Computed values

CuAgO₂ (space group P2₁/c, no. 14), (111̄)-oriented surface / r2SCAN / work function 6.24 eV
YLF (space group P4/nbm, no. 125) / r2SCAN / volume 11.7 Å³/atom [experiment: LiYF4 (I41/a): volume = 11.93 Å³/atom (diffraction)]
D022 Pt₃Ta / r2SCAN / magnetic moment 0.00 μB/atom
NaHoF4 (space group C2/c) / r²SCAN0 (remark: 4f levels left out) / theoretical least direct gap 10.78 eV
NbLi₄O₄ (space group P2/c, no. 13), wavelength: 633, thickness: 10 / r2SCAN / contrast of the reflectance between polarisations at 633 nm 12 points / mean absorption of a small sphere in water from 400 to 700 nm 3.4 μm² per μm³ / mean absorption of a small sphere in water from 700 to 1350 nm 27.3 μm² per μm³ / mean ε2 of the transitions between bands from 800 to 2500 nm 8.1
ZrCaSe₂ (space group R3̄m, no. 166) / r2SCAN / theoretical band gap 0.00 eV
VTe₄ (space group P4/mcc, no. 124) / r²SCAN+rVV10 / free path beyond which half of the heat is carried at 300 K by the Boltzmann equation in r2SCAN 52.7 nm / share of the heat-carrying phonons' scattering that is by four-phonon collisions at 300 K by the Boltzmann equation in r2SCAN 5.0 %
Ti5Sb3 (space group P63/mcm) / r2SCAN / volume 19.0 Å³/atom [experiment: Ti5Sb3 (Pnma): volume = 19.00 Å³/atom (diffraction)]
ZnSi₂PN₅ (space group P2₁, no. 4) / r2SCAN / formation energy -0.80 eV/atom
Sn₄O₇ (space group P2/m, no. 10) / r2SCAN / density 6.59 g/cm³ / energy above competing phases 28 meV/atom / cohesive energy 4.75 eV/atom
Cs2CdGeTe4 (space group I-42m), (201) surface / r²SCAN+rVV10 / surface energy 0.34 J/m2
TcMo₂ (space group P3̄m1, no. 164) / linear response in r²SCAN / electron-phonon coupling λ 1.63
Ti5Si3B (space group P63/mcm) / r2SCAN / magnetic moment 0.00 μB/atom
BiInNb₆ (space group Pm3̄, no. 200) / r2SCAN / density 9.64 g/cm³ / cohesive energy 5.45 eV/atom / states at Fermi level 1.422 per eV per atom
BiAl₂InSb₂ (space group I4̄m2, no. 119), start: r²SCAN / G0W0 from r²SCAN / least direct gap by G0W0 from r2SCAN 1.02 eV / excess of the least direct gap over the band gap by G0W0 from r2SCAN 0.00 eV
Al₂ZnSb₂Te (space group Cmc2₁, no. 36), temperature: 300 / Boltzmann equation in PET-MAD, on a structure that the potential relaxed and DFT didn't / share of the lattice thermal conductivity that is tunnelling between modes at 300 K by the Boltzmann equation in a learned potential 0.46 % / share of the heat-carrying phonons' scattering that is by four-phonon collisions at 300 K by the Boltzmann equation in a learned potential 12.1 % / free path beyond which half of the heat is carried at 300 K by the Boltzmann equation in a learned potential 224.0 nm / lattice thermal conductivity along a at 300 K by the Boltzmann equation in a learned potential 13.73 W/(m K) / lattice thermal conductivity along b at 300 K by the Boltzmann equation in a learned potential 13.49 W/(m K) / lattice thermal conductivity along c at 300 K by the Boltzmann equation in a learned potential 14.92 W/(m K)